Calculated properties

1. ZrTi6PtSi8 in Pm, #6, at 7.5 GPa: PET-OMAD-S (machine-learned potential) mean atomic volume 14.2 Å3/atom
2. PtNi3GeSi3 in Pm, #6: PET-OMat-S (machine-learned potential) (remark: without LO-TO splitting) highest Γ-point phonon frequency 386 cm⁻¹
3. Li2ClF in P4/mmm: PBEsol formation energy from the elements -2.25 eV/atom
4. ZrO2 in Pca21, #29: rigid-ion Morse (force field) incompressibility 283 GPa; vs expt.: ZrO2 (ZrO2 type, 7-coordinated, P21/c): bulk modulus = 210 GPa
5. ordered W0.25Mo0.75 in Pmma, #51, uniaxial strain ∥ [001]: +3.6%: PET-MAD-S 1.6 (machine-learned potential) energy difference ΔE with respect to the unstrained lattice 16.98 meV per atom, uniaxial stress (tension positive) 9.500 GPa
6. Ga3B3N5As in P3m1, #156, ε_biax = -2.4% in the (0001) plane: PBE+D3(BJ) mean atomic volume 9.5 Å3/atom
7. TaVC2 in P63mc: LDA ρ 9.072 g cm⁻³, mean nearest-neighbor separation 1.973 Å, lattice parameter a 3.510 Å, lattice parameter c 8.779 Å, ⟨dNN⟩ (V site, 4-fold coordination) 2.002 Å
8. ordered Hf0.25Zr0.75O2 in Pmm2, #25: GLLB-SC computed Eg (direct) 7.359 eV
9. SnMoS4 in Imma, at 1 GPa: WC N(E) within ~0.4 eV of EF 0.486 states/eV per atom
10. In2GaAlO6 in Cm, #8: RPBE (remark: doubtful: it includes the strain energy of another functional's geometry) formation energy from the elements -1.67 eV/atom
11. AlB5P6 in Amm2, #38: r2SCAN+D3(BJ)+SOC N(E) within ~0.4 eV of EF 0.050 states/eV per atom
12. CaB6 in Pm-3m, #221, uniaxial strain ∥ [001]: -1.5%: MACE-MPA-0+D3(BJ) (machine-learned potential) energy difference ΔE with respect to the unstrained lattice 2.440 meV per atom, uniaxial stress (tension positive) -5.322 GPa
13. CuPt-ordered In0.5Ga0.5Sb: PET-OMAD-S (machine-learned potential) mean atomic volume 31.6 Å3/atom
14. Hf3ZrSe8, sheet, +0.75% biaxial strain in its plane: WC E_vac − E_VBM 5.63 eV
15. HFeSe2 in Pnnm, #58, under biaxial strain of +4.5% in the (100) plane, other dimensions fixed: PBEsol N(E) within ~0.2 eV of EF 0.490 states/eV per atom, spin polarization near the Fermi level -9.14 %, maximum spin magnetic moment on a single atom 0.969 μ_B
16. LaAgOS in P3m1: MACE-MPA-0 (machine-learned potential) (remark: doubtful) mean atomic volume 22.2 Å3/atom; vs expt.: LaAgOS (P4/nmm): volume = 18.74 Å³/atom (diffraction)
17. wurtzite AlN in P63mc: PBEsol elastic-constant Debye temperature TD 918.9 K; vs expt.: Debye temperature = 950 K
18. O2-LiCoO2 in P63mc: GW (G₀W₀@PBE) computed Eg 2.09 eV
19. ZrVSi2 in Pmmm, #47: PET-OMAD-S (machine-learned potential) incompressibility 141 GPa
20. β-Si3N4, input structure in space group P63/m: PBEsol formation energy from the elements -1.26 eV/atom; vs expt.: formation enthalpy = -828 kJ/mol (powder, 298.15 K, fluorine combustion calorimetry)
21. CrTaS2Se2 in P3m1, #156, ε_biax = +0.75% in the (0001) plane: rev-vdW-DF2 lattice strain perpendicular to the (0001) planes -0.352 %
22. Sc2InAlN4 in P2/m, #10, ε_biax = -1% in the (001) plane: MACE-MPA-0+D3(BJ) (machine-learned potential) energy difference ΔE with respect to the unstrained lattice 3.516 meV per atom, mean in-plane stress (negative in compression) -5.340 GPa
23. Fe2PtNi5 in P4/mmm, #123: PBEsol magnetization M 1.19 Bohr magnetons per atom
24. zinc-blende AlP in F-43m, -0.8% biaxial strain in the (111) plane: GW (G₀W₀@PBE) computed Eg (direct) 4.007 eV; vs expt.: unstrained AlP (F-43m): smallest direct gap = 3.62 eV (experimental value from Madelung's handbook)
25. Ta2O5 in Cmmm, #65, ε_biax = +4.5% in the (001) plane: PBE hole conductivity effective mass (directional harmonic mean) 2.369 m0, energy difference ΔE with respect to the unstrained lattice 84.48 meV per atom, mean in-plane stress (negative in compression) 19.23 GPa
26. monoclinic Li2ZrO3 in C2/c: mBJ (remark: doubtful) hole conductivity effective mass (directional harmonic mean) 1.820 m0
27. CaMgGe in F-43m, -3% biaxial strain in the (111) plane, other dimensions held: PBE+D3 energy difference ΔE with respect to the unstrained lattice 15.83 meV per atom, mean in-plane stress (negative in compression) -3.571 GPa
28. WMo2N3 in C2/m, #12, ε_biax = +3% in the (001) plane: PET-MAD-S 1.6 (machine-learned potential) energy difference ΔE with respect to the unstrained lattice 26.87 meV per atom, mean in-plane stress (negative in compression) 13.74 GPa
29. ordered Ta1.5Nb0.5O5 in Pm, #6, under +4.5% shear between [100] and [001]: HSE06@PBE computed Eg 3.99 eV
30. HfZrTi2O8 in Pm, -1% uniaxial strain along [001]: MACE-MPA-0+D3(BJ) (machine-learned potential) energy difference ΔE with respect to the unstrained lattice 0.239 meV per atom, uniaxial stress (tension positive) -0.393 GPa
31. Nb3AsP2 in Cm, #8, Cm atomic arrangement with 50% mixed pairs: PBE ρ 6.956 g cm⁻³, mean nearest-neighbor separation 2.555 Å, lattice parameter a 12.03 Å, unit-cell parameter b 3.383 Å, lattice parameter c 10.16 Å, β angle of the conventional unit cell 106.3 °
32. hexagonal CdSe: PBE incompressibility 45 GPa; vs expt.: bulk modulus = 53.7 GPa (wurtzite)